Computed values

Task: estimate the DFT (PBEsol) result for Cd1 Cu1 Ga1 S3(010) in Cm (5.7 Å thick layer).
Answer: calculated smallest direct gap 1.258 eV

Experimentally, Cd0.8Hg0.2Te (alloy, F-43m) has a band gap of 1.05 eV (300 K, optical transmission).
Task: estimate the rev-vdW-DF2 result for ordered Cd0.8Hg0.2Te in I-4m2.
Answer: calculated smallest direct gap 0.327 eV

Measurements on bulk TiO2 (anatase, I41/amd) find a smallest direct gap of 3.98 eV (experiment quoted from earlier work).
Q: What does HSE03 give for ramsdellite-type titanium(IV) oxide(100) (18.8 Å thick layer)?
A: The calculated smallest direct gap is 4.061 eV.

Q: What does HISS give for the (001) surface of Na3ScF6 in P21/c (16.2 Å film)?
A: The calculated smallest direct gap is 9.275 eV.

Task: estimate the r²SCAN+rVV10 result for the (110) surface of Fr2NiCl6 in Fm-3m (7.3 Å film).
Answer: calculated smallest direct gap 1.083 eV

Q: What does HSE12 give for stannite Cu2HgSiTe4(100) in I-42m (12.2 Å thick layer)?
A: The calculated smallest direct gap is 0.799 eV.

Q: What does hybrid DFT (HSE06) give for ordered In0.2Ga0.8P(11-20) in R3m (3.9 Å thick layer)?
A: The calculated smallest direct gap is 2.738 eV.

Q: What does hybrid DFT (HSE06) give for a (100) slab of scandium orthotantalate (ScTaO4) in Pmn2_1 (7.8 Å thick layer)?
A: The calculated smallest direct gap is 6.088 eV.

Q: What does rVV10 give for S2 Sb1 in C2/m?
A: The calculated smallest direct gap is 0.771 eV.

Task: estimate the TASK result for Cd2 Cs1 K1 Sb2(11-20) in P-3m1 (9.6 Å thick layer).
Answer: calculated smallest direct gap 1.784 eV

Task: estimate the TASK result for the (001) surface of Li9BiSb2 in Immm (6.9 Å film).
Answer: calculated smallest direct gap 1.782 eV

When bulk AgSbS2 (miargyrite, monoclinic, Cc) is measured, the band gap is 1.72 eV (powder, diffuse reflectance spectroscopy).
Q: What does optPBE-vdW give for a (100) slab of silver antimony disulfide (AgSbS2) in Pnma (6.2 Å thick layer)?
A: The calculated smallest direct gap is 0.373 eV.

Task: estimate the HLE17 result for lanthanum diselenide (LaSe2) in P2_1/c.
Answer: calculated smallest direct gap 0.670 eV

Task: estimate the hybrid DFT (HSE06) result for Al4 As1 Ga1 P4(100) in Imm2 (5.8 Å thick layer).
Answer: calculated smallest direct gap 1.266 eV

Task: estimate the HSE06+D3(BJ) result for a sheet of In2Te5(II) in C2/c (2 layers).
Answer: calculated smallest direct gap 1.631 eV

Task: estimate the DFT (r2SCAN) result for the (11-20) surface of NaGeBiTe3 in P3m1 (10.8 Å film).
Answer: calculated smallest direct gap 0.934 eV

Task: estimate the hybrid DFT (HSE06) result for Cd2 S1 Se4 Zn3(100) in C2 (4.6 Å thick layer).
Answer: calculated smallest direct gap 2.376 eV

Q: What does HISS give for Ca1 N2 Ti1(100) in Pmmn (5.4 Å thick layer)?
A: The calculated smallest direct gap is 3.127 eV.

Q: What does rVV10 give for a 2D slab of Cu2 Mo1 Se4 in I-42m (2-layer)?
A: The calculated smallest direct gap is 1.204 eV.

Q: What does HSE06+D3 give for Al1 Li1 P2 S6 in C2/c?
A: The calculated smallest direct gap is 3.943 eV.

Q: What does DFT (PBEsol) give for Ca2 Na3 O6 Ta1(001) in Fddd (14.6 Å thick layer)?
A: The calculated smallest direct gap is 2.834 eV.

Q: What does DFT (r2SCAN) give for Cd1 Pb4 Te5(100) in C2/m (3.9 Å thick layer)?
A: The calculated smallest direct gap is 0.207 eV.

Task: estimate the HISS result for a sheet of InGa5Se5S in Cm (1 layer).
Answer: calculated smallest direct gap 3.287 eV

Task: estimate the HSE06+D3 result for ordered InSe0.75S0.25 in P2/m.
Answer: calculated smallest direct gap 1.411 eV and reciprocal of the direction-averaged inverse hole effective mass 0.329 m_e